DFT results

crystal  symmetry  system  experiment  method  remark  result
AuInSb$_2$  Pmm2  -  -  DFT-HSE06  doubtful: it relaxed to a cell whose proportions differ from the given one's by over 8%  density of states within about 0.2 eV of the Fermi level 0.313 states/eV per atom; mean Fermi velocity 10.41 10⁵ m/s
Cu$_2$Al$_3$  P$\bar{3}$m1  -  -  SCAN  -  density of states within about 0.2 eV of the Fermi level 0.227 states/eV per atom
Ag$_7$Sn  Fm$\bar{3}$m  +1.5% biaxial strain in the (111) plane  -  WC  -  density of states within about 0.2 eV of the Fermi level 0.264 states/eV per atom
Ru$_2$Ni  P$\bar{3}$m1  +2.4% biaxial strain in the (0001) plane  -  HISS  -  density of states within about 0.2 eV of the Fermi level 0.916 states/eV per atom; mean Fermi velocity 5.155 10⁵ m/s
BaSrAuZn  R3m  -  -  DFT-PBEsol  -  density of states within about 0.2 eV of the Fermi level 0.845 states/eV per atom; mean Fermi velocity 3.729 10⁵ m/s; shear modulus (Hill average) 7.66 GPa; Young's modulus (Hill average) 20.38 GPa; elastic constant C11 46.41 GPa; elastic constant C12 28.59 GPa
ZrTiNbN$_3$  Imm2  -  -  DFT-r2SCAN  -  density of states within about 0.2 eV of the Fermi level 0.376 states/eV per atom; Drude plasma energy (mean over directions) 6.960 eV; resistivity times mean free path, ρλ (mean over directions) 7.678 10⁻¹⁶ Ω m²
AgAl$_7$  P4/mmm  -  -  AM05  doubtful  density of states within about 0.2 eV of the Fermi level 0.376 states/eV per atom
MgNiZn  Imma  on the lattice of MgIrZn  -  optB86b-vdW  -  density of states within about 0.2 eV of the Fermi level 0.451 states/eV per atom
FeAl  Imma  -  FeAl (Pm-3m): ordered moment 0 μB (for Fe)  TPSS  -  density of states within about 0.2 eV of the Fermi level 0.754 states/eV per atom; mean Fermi velocity 3.005 10⁵ m/s; spin polarisation near the Fermi level -50.94 %; largest spin moment on one atom 2.026 μB
TiWS$_2$Se$_2$  Cm  -  -  rVV10  -  density of states within about 0.2 eV of the Fermi level 0.586 states/eV per atom
Mg$_2$Cd  C2/c  -  -  DFT-r2SCAN  -  density of states within about 0.2 eV of the Fermi level 0.290 states/eV per atom; Drude plasma energy (mean over directions) 6.584 eV; resistivity times mean free path, ρλ (mean over directions) 12.84 10⁻¹⁶ Ω m²
TaCuAl  Imma  -  -  DFT-PBEsol  -  density of states within about 0.2 eV of the Fermi level 0.517 states/eV per atom; shear modulus (Hill average) 115.2 GPa; Young's modulus (Hill average) 286.0 GPa; Drude plasma energy (mean over directions) 3.591 eV; resistivity times mean free path, ρλ (mean over directions) 15.69 10⁻¹⁶ Ω m²; Poisson's ratio (Hill average) 0.241
BaCuGe  P6$_3$/mmc  -  -  DFT-PBEsol  -  density of states within about 0.2 eV of the Fermi level 0.735 states/eV per atom; shear modulus (Hill average) 20.45 GPa; Young's modulus (Hill average) 54.28 GPa; elastic constant C11 84.66 GPa; elastic constant C12 52.10 GPa; elastic constant C13 31.00 GPa
TaTiSi4  Cm  -  -  DFT-PBEsol  -  density of states within about 0.2 eV of the Fermi level 0.417 states/eV per atom; Drude plasma energy (mean over directions) 3.890 eV; resistivity times mean free path, ρλ (mean over directions) 16.06 10⁻¹⁶ Ω m²
HfMoCN  Pmn2$_1$  -  -  DFT-PBEsol  -  density of states within about 0.2 eV of the Fermi level 0.502 states/eV per atom; shear modulus (Hill average) 162.0 GPa; Young's modulus (Hill average) 407.2 GPa; Poisson's ratio (Hill average) 0.257; longitudinal speed of sound in a polycrystal 6.669 km/s; transverse speed of sound in a polycrystal 3.815 km/s
Sc$_2$NiAl  P4/mmm  -  -  DFT-PBEsol  -  density of states within about 0.2 eV of the Fermi level 0.604 states/eV per atom; mean Fermi velocity 3.218 10⁵ m/s; shear modulus (Hill average) 45.25 GPa; Young's modulus (Hill average) 117.2 GPa; elastic constant C11 151.3 GPa; elastic constant C12 66.86 GPa